TlAgI2 (I4/mcm): calculated and measured properties

Volume: calculated: r²SCAN+rVV10 32.92 Å³/atom; PET-OMAD-S (machine-learned potential) 31.84 Å³/atom; PET-MAD-S 1.6 (machine-learned potential) 34.37 Å³/atom; MACE-MPA-0 (machine-learned potential) 36.07 Å³/atom; optPBE-vdW 35.57 Å³/atom; WC 31.8 Å³/atom; DFT-PBE 35.62 Å³/atom; DFT-HSE06 35.19 Å³/atom; DFT (LDA) 30.71 Å³/atom; DFT-r2SCAN 34.41 Å³/atom; PET-OMat-S (machine-learned potential) 35.63 Å³/atom; DFT-PBEsol 31.86 Å³/atom; HSE06+D3 31.61 Å³/atom; SevenNet-0 (machine-learned potential) 35.64 Å³/atom | lab: 33.30 Å³/atom (diffraction)
Lattice constant c: calculated: DFT-r2SCAN 7.767 Å; DFT-HSE06 7.817 Å; DFT-PBEsol 7.574 Å | lab: 7.66 Å (diffraction)
Lattice constant a: calculated: DFT-PBEsol 8.206 Å; DFT-r2SCAN 8.414 Å; DFT-HSE06 8.486 Å | lab: 8.34 Å (diffraction); 8.35 Å (300 K, X-ray diffraction)